Crystal  Space group  System  Method  Remark  Result  expt.
elpasolite Cs₂NaYCl₆  -  at 1 GPa  GLLB-SC  doubtful  hole eff. mass (directional harmonic avg.) 1.945 m_e  -
MgZn₅O₆  Cm  +1.2% uniaxial strain parallel to [100]  PBE+D3  -  effective mass of electrons 0.19 m_e  -
LaScO3  P63/mmc  +2% uniaxial strain along [0001]  MACE-MPA-0 (machine-learned potential)  -  strain energy 2.609 meV/atom; σ_uniaxial (tensile > 0) 2.716 GPa  -
FeCoPtNi  Pmmm  -  LDA (VWN)  -  total magnetic moment per atom 1.4 μ_B/atom  Fe0.25Co0.25Ni0.25Pt0.25 (alloy, Fm-3m): saturation moment per atom = 1.464 μB (magnetization isotherm at 50 K)
CaMnTe₂  C2/m  uniaxially strained by -2.25% along [010], zero transverse strain  SevenNet-l3i5 (machine-learned potential)  -  strain energy 3.000 meV/atom; σ_uniaxial (tensile > 0) -1.493 GPa  -
Sn₃Si₃C₄Ge₂  Cm  (001)-plane biaxial strain: +1%  PET-OMAD-S (machine-learned potential)  -  strain energy 2.332 meV/atom; mean in-plane normal stress in the tension-positive convention 2.233 GPa  -
BaIn₂Te₄  -  nanosheet  DFT-LDA  -  hole eff. mass (directional harmonic avg.) 0.312 m_e  -
TaNbN2  P-6  -  GGA-PBE  without LO-TO splitting  highest Γ-point phonon frequency 668 cm-1  -
Ag₂In  Pmm2  (100)-plane biaxial strain: +1.2%  PBE+D3  -  V/N 20 Å³ per atom  -
TiHfCN  P4/mmm  (001)-plane biaxial strain: -2%  GGA-PBEsol  without LO-TO splitting  highest Γ-point phonon frequency 628 cm-1  -
AuAg₉InSn  Pm  -  GGA-PBEsol  -  V/N 18 Å³ per atom  -
AlB₂  P6/mmm  (0001)-plane biaxial strain: -1.5%  GGA-PBEsol  -  (0001) out-of-plane strain -0.006 %  -
In₅N₃As₂  I4̄m2  -  SCAN  -  V/N 20 Å³ per atom  -
Sr2PbTi3O9  P4/mmm  at 16 GPa  r²SCAN  -  volumetric strain -6.959 %  -
SnGe7  R3  +1.2% biaxial strain in the (0001) plane  GFN1-xTB (tight binding)  -  density of electronic states g(E) within roughly 0.2 eV on either side of the Fermi level 0.376 states/eV per atom; strain energy 2.273 meV/atom; mean in-plane normal stress in the tension-positive convention 1.145 GPa  -
Si₂GeC  Cm  uniaxially strained by +2% along [010], zero transverse strain  MACE-MPA-0 (machine-learned potential)  doubtful: it relaxed to a cell whose proportions differ from the given one's by over 8%  strain energy 2.460 meV/atom; σ_uniaxial (tensile > 0) 2.523 GPa  -